{"formula": "AuIn (110)", "sg": "P4/mmm, tetragonal", "case": "13.4-Å-thick slab", "xc": "PBE+rVV10L", "WF [eV]": 4.37}
{"formula": "Sn2GeSi (11-20)", "sg": "R3m, rhombohedral", "case": "hydrogen-terminated film, 6.4 Å thick", "xc": "DFT (r2SCAN)", "remark": "doubtful: it includes the strain energy of another functional's geometry", "surface energy γ relative to the bulk crystal and gas-phase H2 [J m⁻²]": 0.151}
{"formula": "NiSi", "sg": "Pmmn, orthorhombic", "xc": "DFT-PBEsol", "length of lattice vector a [Å]": 2.966, "length of lattice vector b [Å]": 3.261, "unit-cell parameter c [Å]": 4.677, "D_calc [g/cc]": 6.371, "mean distance to the closest neighbouring atom [Å]": 2.334, "minimum distance between any two atoms [Å]": 2.334, "observed": "a = 3.021 Å (synchrotron powder XRD, on the paper's own axes); NiSi (B31 (MnP type), Pnma): density 5.86 g/cm³"}
{"formula": "wurtzite MgTe (10-10)", "case": "4.0-Å-thick slab", "xc": "DFT-PBEsol", "electron affinity χ [eV]": 2.96}
{"formula": "Sr2Sb2BiP", "sg": "Imma, orthorhombic", "xc": "MACE-MPA-0 (machine-learned potential)", "remark": "doubtful: the cell and its end members may not have kept one structure", "energy relative to the composition-weighted average of SrSbP and SrSbBi in their P4/nmm forms [meV per atom]": 32.01}
{"formula": "InGaSe2", "sg": "P3m1, trigonal", "case": "lead atom occupying a gallium lattice site (site 2 of 2), sublattice concentration 1/8", "xc": "PBEsol+D3(BJ)", "remark": "doubtful: the moment doesn't fit the electron count, so bands are partly filled on this k-mesh", "total magnetic moment per cell [μ_B]": 0.556, "largest local spin magnetic moment μ_spin [μ_B]": 0.124}
{"formula": "InGa4As5", "sg": "Imm2, orthorhombic", "xc": "HSEsol", "remark": "doubtful: the result may owe much to the strain of another method's geometry", "calculated band gap [eV]": 0.65, "observed": "Ga0.8In0.2As (alloy, F-43m): band gap 1.13 eV (film, 300 K, direct; epitaxial single crystal on (100) GaAs, n = 1e17-1e18 cm-3, electroreflectance)"}
{"formula": "GeSn5N8", "sg": "Pm, monoclinic", "xc": "DFT-PBEsol", "remark": "doubtful: the gap is so narrow that the bands may be inverted", "harmonic mean of the directional hole effective masses [m_0]": 2.149}